Task: estimate the MS2 result for ordered NiSi<sub>0.75</sub>Ge<sub>0.25</sub> (space group Pm, no. 6).
Answer: density of states within about 0.4 eV of the Fermi energy 0.284 states/eV per atom

Task: estimate the MACE-MPA-0 (machine-learned potential) result for hexagonal LaBr<sub>3</sub>.
Answer: E<sub>form</sub> -2.21 eV/atom
As measured, it has a formation enthalpy of -2.343 eV/atom (298.15 K, quoted from Cordfunke and Konings' critical assessment).

Q: What does HSE06 give for ScInGa<sub>2</sub>O<sub>6</sub> (space group P-6m2, no. 187) ((2,2) superlattice)?
A: The computed bandgap is 3.62 eV.

Q: What does RPBE give for ZrSnS<sub>4</sub> (space group P3m1, no. 156)?
A: The electron effective mass is 0.58 m_e.

Q: What does MACE-MPA-0 (machine-learned potential) give for CoNiGeSi (space group P2<sub>1</sub>/m, no. 11) ((1,1) superlattice)?
A: The G<sub>Hill</sub> is 71.72 GPa, the Hill-averaged Young's modulus is 186.4 GPa and the maximum phonon frequency at Γ (simulation cell) is 358.5 1/cm.

Task: estimate the PBEsol result for YNiIr (space group Pma2) (2 + 2 superlattice).
Answer: average volume per atom 16.1 Å3/atom

Task: estimate the PBEsol result for ordered Na<sub>0.5</sub>Li<sub>0.5</sub>Te<sub>0.5</sub>Se<sub>0.5</sub> (space group P3m1, no. 156) ((4,4) superlattice).
Answer: average volume per atom 24.9 Å3/atom

Task: estimate the PBEsol result for La<sub>2</sub>MnCoSiGe (space group Pm, no. 6) ((2,2) superlattice).
Answer: average distance from Si to its 4 nearest neighbors 2.336 angstrom and average distance from Ge to its 4 nearest neighbors 2.419 angstrom

Task: estimate the PBEsol result for TaNbCN (space group Pm).
Answer: average distance from Ta to its 6 nearest neighbors 2.227 angstrom

Task: estimate the AM05 result for Li<sub>2</sub>F (space group P-3m1, no. 164).
Answer: E<sub>form</sub> -1.88 eV/atom

Task: estimate the PW91 result for PdAuBi8 (space group C222).
Answer: density of states within about 0.4 eV of the Fermi energy 0.546 states/eV per atom

Q: What does vdW-DF-cx give for monoclinic FeCoPdPtB4 (space group Pm, No. 6) (superlattice with a 1 + 1 repeat) (remark: doubtful: it includes the strain energy of another functional's geometry)?
A: The E<sub>form</sub> is -0.22 eV/atom.